First-principles data

BaTa2As2O11 in R-3m by evGW@r2SCAN → theoretical band gap 5.67 eV
chalcopyrite silver aluminum selenide by B1WC → theoretical band gap 2.20 eV; vs experiment: band gap = 2.55 eV (chalcopyrite)
Rb2Li2MgZnSe4 in C222 by evGW0@PBEsol → theoretical band gap 3.80 eV
TaAu₅ in #12, at 3 GPa by HISS+SOC → theoretical band gap 0.00 eV
Fr2CdH4 in I4/mmm, +3.6% shear strain between [001] and [110] by DFT (r2SCAN) → theoretical band gap 1.88 eV
In₄Al₂N₅As in #156 by hybrid DFT (HSE06) → theoretical band gap 0.00 eV
CdAlSbS in #160 by hybrid DFT (HSE06) → theoretical band gap 1.04 eV
MgTe in F-43m by DD-RSH-CAM → theoretical band gap 3.62 eV; vs experiment: band gap = 3.5 eV (quoted in the Experimental column of Table 1)
HfTiCoNi in #38 by DFT-LDA → theoretical band gap 0.00 eV
barium hexafluorostannate in #166 by DD-r2SCANH → theoretical band gap 11.02 eV
SnPbCdO₂Cl₂ in #8 by hybrid DFT (HSE06) → theoretical band gap 2.90 eV
titanium dioxide-B by GFN1-xTB (tight binding) → theoretical band gap 2.08 eV; vs experiment: band gap = 3.0 eV (TiO2 (B), n-type)
LuAgZn₂ in #225 by DFT (r2SCAN) → theoretical band gap 0.00 eV
LiZn2AlSe4 in I-42m by SCAN → theoretical band gap 2.49 eV
ordered In₂.₅Ga₀.₅S₄ in #82, +1% [110] uniaxial strain by hybrid DFT (HSE06) → theoretical band gap 0.00 eV
Al₂NP in #26, -3% [010] uniaxial strain by DFT-LDA → theoretical band gap 0.69 eV
TiNbMoAl in #99, +1.8% [001]/[110] shear strain by hybrid DFT (HSE06) → theoretical band gap 0.00 eV
Al5NP3Sb in Cm by hybrid DFT (HSE06) → theoretical band gap 0.00 eV
YCuZn in #12 by HSEsol → theoretical band gap 0.00 eV
InS in R3m, on the lattice of InSe by HSE06+D3(BJ) → theoretical band gap 1.29 eV; vs experiment: unstrained InS (orthorhombic, Pnnm): band gap = 2.11 eV (single crystal, 10 K, optical absorption)
SrIrRhB₂ in #119 by HSE12s → theoretical band gap 0.00 eV
Mg2Zn3HgO6 in C2 by sX-LDA → theoretical band gap 1.90 eV
ordered Hf₀.₇₅Ti₀.₂₅O₂ in #12 by hybrid DFT (HSE06) → theoretical band gap 4.19 eV
RbAgF₂ in #166 by rSCAN → theoretical band gap 3.03 eV